Computed values

VHf5C6 (C2/m, #12) | r²SCAN (remark: doubtful: two programs disagree under PBEsol) | extinction coefficient k at 589 nm 2.260 | extinction coefficient k at 193 nm 1.949
layered perovskite strontium pyroniobate (Cmc21, #36), biaxial ε∥ = -4.5%, (001) plane | r²SCAN | electron effective mass 1.76 mₑ
CsTlTcFCl5 (Imm2) | HISS (remark: doubtful: the run may have ended in a false, metastable or unconverged electronic or spin state) | density of states N(E) averaged over approximately EF ± 0.4 eV 0.304 states/eV per atom
Al3Zn2NiY3 (P-62m, #189) | MACE-MPA-0 (machine-learned potential) | Hill shear modulus 42.59 GPa | Young's modulus (Voigt–Reuss–Hill average) 105.7 GPa | elastic stiffness constant C11 112.5 GPa | elastic stiffness constant C12 35.36 GPa | elastic stiffness constant C13 51.58 GPa | elastic stiffness constant C33 111.2 GPa
Nb4ZrC4 (I4/m) | GGA-PBEsol | average volume per atom 12.5 Å^3/atom
Pt3La (Pm-3m, #221) | OFR2 | density of states N(E) averaged over approximately EF ± 0.2 eV 0.579 states/eV per atom | ⟨vF⟩ 4.553 10⁵ m/s
YP (yttrium phosphide) (Fm-3m, #225) | MS-B86bl | average volume per atom 23.1 Å^3/atom [observed: volume 22.69 Å³/atom (diffraction)]
NaC (I41/acd) | GGA-PBEsol | average volume per atom 17.5 Å^3/atom [observed: volume 17.13 Å³/atom (diffraction)]